| Crystal | Space group | System | Theory | Remark | Electron effective mass [m_e] | measured |
|---|---|---|---|---|---|---|
| KSrVO4 | Pnma | -1.5% biaxial strain in the (100) plane | PBE | doubtful | 4.91 | - |
| MgZn5O6 | R3, no. 146 | +2% biaxial strain in the (0001) plane | PBE | - | 0.18 | - |
| Mg6S5Se | P3m1, no. 156 | - | PBE+rVV10L | - | 0.24 | - |
| KAgO | I4/mmm, no. 139 | +3% shear strain between [110] and [001] | PBEsol | - | 0.55 | - |
| KLaSn2O6 | P4/mmm, no. 123 | - | r²SCAN+rVV10 | - | 0.23 | - |
| ScZnInO4 | R3m, no. 160 | - | r2SCAN | - | 0.29 | - |
| 3R-MoS2 | R3m, no. 160 | +0.8% uniaxial strain along [11-20] | LDA | doubtful | 0.61 | MoS2 (P63/mmc): electron mass 0.85 m_e (approximate, electron-doped surface layer, density of order 1e13 cm-2, ARPES) |
| B4SbP3 | P-43m | +1% biaxial strain in the (110) plane | GFN1-xTB (tight binding) | - | 0.54 | - |
| ordered ZnS0.5Se0.5 | P3m1, no. 156 | +1.6% biaxial strain in the (0001) plane, other dimensions held | LAK | - | 0.19 | - |
| YTaO4 | P21, no. 4 | +2% biaxial strain in the (001) plane, other dimensions held | PBEsol | - | 1.40 | - |
| tetragonal GeO2 | - | at 8 GPa | PBE+D3(BJ) | - | 0.24 | - |
| LuScSi2O7 | C2/c, no. 15 | C2 order with 33% unlike pairs | r2SCAN | - | 2.90 | - |
| CdZnW2O8 | P2, no. 3 | - | PBE | - | 1.65 | - |
| W4SSe6Te | Cm | -2.25% biaxial strain in the (100) plane | rev-vdW-DF2 | doubtful | 0.45 | - |
| BaSrScTaO6 | P42/mmc, no. 131 | - | PBE | - | 0.55 | - |
| Pb2LaTaO6 | Pmm2, no. 25 | - | PBEsol | - | 0.40 | - |
| ordered Ge0.5Si0.5O2 | C2, no. 5 | at 3 GPa | r²SCAN+D3(BJ) | - | 0.55 | - |
| Zr2Si3C5 | P3m1, no. 156 | - | PBEsol | doubtful | 1.76 | - |
| InGaO3 | R32, no. 155 | - | PBE | - | 0.16 | - |
| Sr2ZrSnO6 | P4/mmm, no. 123 | - | r2SCAN | - | 0.33 | - |
| monoclinic GaAlO3 | - | -3% biaxial strain in the (001) plane, other dimensions held | PBEsol | - | 0.33 | - |
| In2TeS | Fmmm | - | r2SCAN | doubtful: the gap is so narrow that the bands may be inverted | 0.55 | - |
| Pb3Ti2SnO9 | Pm, no. 6 | - | PBEsol | doubtful | 3.35 | - |
| CdZn2Te3 | C2221, no. 20 | +2.25% biaxial strain in the (100) plane, other dimensions held | PBE | - | 0.06 | - |
| Al6ScInN8 | R-3m, no. 166 | - | PBE | - | 0.71 | - |
| ordered Ge1.5Sn1.5N4 | P-6, no. 174 | - | PBE | - | 0.17 | - |
| ScInO3 | P63/mmc | - | r2SCAN | - | 0.36 | - |
| Na2CuClBr2 | P3m1, no. 156 | - | PBEsol | - | 0.29 | - |
| SrPbTi2O6 | Pmm2, no. 25 | on the lattice of SrPbZr2O6 | PBE | doubtful | 1.01 | - |
| Si2CO6 | C2, no. 5 | -0.5% biaxial strain in the (001) plane | LDA | - | 0.54 | - |
| Hf3TiO8 | C222 | -1% biaxial strain in the (001) plane | PBE | - | 0.97 | - |
| InGaP2 | P-4m2 | - | r2SCAN | - | 0.11 | InGaP2 (alloy, F-43m): electron mass 0.092 m_e (film, optically detected cyclotron resonance) |